Formula, Symmetry, Case, Functional, Remark, Result, lab value
Al2GaYN4, P-42m, constrained to the ScGaAl2N4 lattice, DFT (PBE), -, computed smallest direct gap 2.859 eV, -
NaY2FeO6, R-3, +3% uniaxial strain along [0001], HSE06 hybrid DFT, -, computed band gap 2.82 eV, -
RuNbN2, P3m1, -, SCAN, -, density of states within about 0.2 eV of the Fermi level 0.384 states/eV per atom; mean Fermi velocity 5.574 10⁵ m/s, -
Mn2CuLiO4, P-1, (001) in-plane biaxial strain of -3.6%, DFT (PBE), "doubtful: the cells may differ in a second way, such as a distortion that only some of them made, so their differences needn't come from the stated change", "energy relative to the unstrained cell 20.69 meV/atom; mean in-plane stress, positive in tension -7.427 GPa", -
SnGeO4, Imm2, -, DFT (PBE), -, computed band gap 0.72 eV, -
WTaS4, P-3m1, -, vdW-DF-cx, -, formation energy -1.25 eV per atom, -
CuCdAuLa, F-43m, P = 8 GPa, SevenNet-l3i5 (machine-learned potential), -, volume 20.3 Å³ per atom, -
Ni4WTi, C2/m, "ε_biax = +2% in the (010) plane, all other strains zero", DFT (PBE), -, mean distance to the nearest neighbour 2.592 Å; shortest distance from W to its first shell of neighbours 2.606 Å; longest distance from W to its first shell of neighbours 2.749 Å, -
Pb2TeS, R-3m, -, HSE06 hybrid DFT, -, computed smallest direct gap 0.929 eV, -
β-Si3N4, -, -, CHGNet 0.3.0 (machine-learned potential), -, volume 10.6 Å³ per atom, "volume 10.39 Å³/atom (150 K, diffraction)"
Ti, P6/mmm, -, DFT (PBE), without LO-TO splitting, highest zone-center phonon 212 cm⁻¹, -
hexagonal diamond Si, P6_3/mmc, "+1% [1-100] uniaxial strain, lateral dimensions fixed", DFT (PBEsol), -, mean distance to the nearest neighbour 2.355 Å; shortest distance from Si to its first shell of neighbours 2.355 Å; longest distance from Si to its first shell of neighbours 2.370 Å, -